DFT results

| formula | space group | case | method | remark | result | experiment |
|---|---|---|---|---|---|---|
| Cr3WMo2N6 | Cm | -2% uniaxial strain along [010] | PBEsol | - | DOS near EF (about ±0.4 eV) 0.639 states/eV per atom; strain energy 6.239 meV per atom; σ (uniaxial, tension positive) -11.13 GPa | - |
| strontium platinum tungsten oxide Sr2PtWO6 | I4/m, tetragonal | - | PBE | - | calculated minimum direct band gap 0.935 eV | - |
| Ti-Mo-Co compound Ti3Mo3Co7 | R3m, rhombohedral | +1.5% biaxial strain in the (11-20) plane | PBEsol | - | volume 12.5 A^3/atom | - |
| GeSi3 | P3m1, trigonal | +2% biaxial strain in the (10-10) plane | GFN1-xTB (tight binding) | - | strain energy 8.756 meV per atom; ⟨σ∥⟩ (tension positive) 3.006 GPa | - |
| SnPtS2Se2 | - | sheet | PBEsol | - | calculated energy gap 1.20 eV | - |
| LaTi2NbO7 | Cmcm | on the lattice of LaY2NbO7 | PBE | - | mean nearest-neighbour (NN) spacing 1.996 Å; average Ti-site bond length (7 nearest neighbors) 2.390 Å | - |
| Ge3Si5 | Amm2, orthorhombic | - | PBEsol | without LO-TO splitting | highest-frequency Γ mode without LO–TO splitting 478 cm⁻¹ | - |
| indium gallium sulfide InGa3S4 | P3m1, trigonal | +1% biaxial strain in the (0001) plane | r2SCAN+D3(BJ) | - | volume 23.0 A^3/atom | - |
| platinum germanide Pt2Ge | P63/mmc, hexagonal | on the lattice of Ni2Ge | PBE | - | DOS near EF (about ±0.2 eV) 0.438 states/eV per atom | - |
| TiSiC2 | P3m1, trigonal | +1.2% biaxial strain in the (0001) plane | PBE | - | hole effective mass (harmonic mean over directions) 0.386 m0; strain energy 3.106 meV per atom; ⟨σ∥⟩ (tension positive) 3.542 GPa | - |
| Zr4Nb2C3N3 | P-3m1, trigonal | +2.4% uniaxial strain along [11-20] | PBEsol | - | DOS near EF (about ±0.4 eV) 0.300 states/eV per atom; strain energy 8.565 meV per atom; σ (uniaxial, tension positive) 9.485 GPa | - |
| InAl5N6 | Cm | - | r2SCAN | - | calculated minimum direct band gap 3.214 eV | - |
| tetragonal zirconium trialuminide | - | at 4 GPa | r2SCAN | - | a-axis lattice constant 3.955 Å; c lattice constant 17.01 Å; density ρ 4.298 g cm⁻³; mean nearest-neighbour (NN) spacing 2.798 Å; minimum first-shell distance around Al 2.796 Å; distance from Al to its farthest first-shell neighbor 2.981 Å | ZrAl3 (tetragonal, I4/mmm) at ambient pressure: density = 4.1 g/cm³; ZrAl3 (tetragonal, I4/mmm) at ambient pressure: a = 4.01, c = 17.32 Å |
| rock-salt silver monoiodide | - | - | PET-OMAD-S (machine-learned potential) | - | volume 26.8 A^3/atom | AgI (P6mm): volume = 34.45 Å³/atom (diffraction) |
| indium gallium aluminum nitride InGaAlN3 | P3m1, trigonal | - | r2SCAN | - | calculated energy gap 1.12 eV | - |
| Au-Ag-Cu-In compound Au3Ag2Cu2In2 | P3m1, trigonal | - | PBEsol | - | volume 16.6 A^3/atom | - |
| TiNb2N3 | I4/mmm | - | LDA | - | DOS near EF (about ±0.2 eV) 0.471 states/eV per atom | - |
| magnesium diiodide | - | two-dimensional (2D) nanosheet, -0.8% uniaxial strain in its plane, at right angles to a shortest lattice vector | PBEsol | - | EA 2.79 eV | - |
| Ta-Nb-Sn compound Ta3Nb3Sn2 | Pmm2, orthorhombic | -2% uniaxial strain along [100] | PET-OMat-S (machine-learned potential) | - | volume 18.8 A^3/atom | - |
| W-Ag compound W6Ag | Fmmm, orthorhombic | +1.6% biaxial strain in the (100) plane, other dimensions held | PBEsol | doubtful | strain energy 14.11 meV per atom | - |
| AgCu2Ni | F-43m | - | PBE | - | DOS near EF (about ±0.2 eV) 0.463 states/eV per atom; mean magnitude of the group velocity on the Fermi surface 5.719 10⁵ m/s | - |
| iridium nickel silicide IrNiSi2 | P4mm, tetragonal | - | PBEsol | - | DOS near EF (about ±0.2 eV) 0.410 states/eV per atom; mean magnitude of the group velocity on the Fermi surface 4.280 10⁵ m/s | - |
| cadmium nickel oxide CdNi2O4 | Fd-3m, cubic | - | PBEsol | - | volume 10.8 A^3/atom | - |
| hafnium platinum nickel germanide Hf2PtNiGe2 | P-4m2, tetragonal | - | PBEsol | - | volume 17.6 A^3/atom | - |
| LuScSi2O7 | C2, monoclinic | - | MACE-MPA-0 (machine-learned potential) | - | Voigt–Reuss–Hill shear modulus 69.95 GPa; aggregate Young's modulus Y (VRH) 182.1 GPa; polycrystalline Poisson's ratio ν (Hill average) 0.301; polycrystalline longitudinal sound velocity 7.176 km/s; polycrystalline transverse sound velocity 3.826 km/s; Debye temperature ΘD from the average sound velocity 551.9 K | - |
| Ti2Ir3Pt3B2 | P4mm | at 6 GPa | PBE | - | calculated energy gap 0.00 eV | - |
| cobalt zirconium oxide CoZrO3 | R3c, rhombohedral | - | PBE+U | doubtful: the run may have ended in a false, metastable or unconverged electronic or spin state | max. atomic spin moment ms 2.697 μ_B | - |
| Ni4GeSi3 | R3 | - | PBEsol | - | volume 11.6 A^3/atom | - |
| niobium tungsten titanium oxide NbWTi2O8 | P2/m, monoclinic | +2% biaxial strain in the (010) plane | PBEsol | - | a-axis lattice constant 4.847 Å; unit-cell parameter b 2.846 Å; c lattice constant 9.699 Å; density ρ 6.215 g cm⁻³; mean nearest-neighbour (NN) spacing 1.988 Å; minimum first-shell distance around O 1.953 Å | - |
| Fe-Pt compound Fe5Pt3 | Im-3m, cubic | on the lattice of Fe5Co3 | AM05 | - | net spin moment 1.86 μ_B/atom | - |
| schafarzikite-type MnSb2O4 | - | - | PBE+U | - | net spin moment 0.00 μ_B/atom | - |
| hafnium(IV) oxide | C2/m, monoclinic | - | r2SCAN | - | minimum first-shell distance around O 1.908 Å; distance from O to its farthest first-shell neighbor 2.221 Å | - |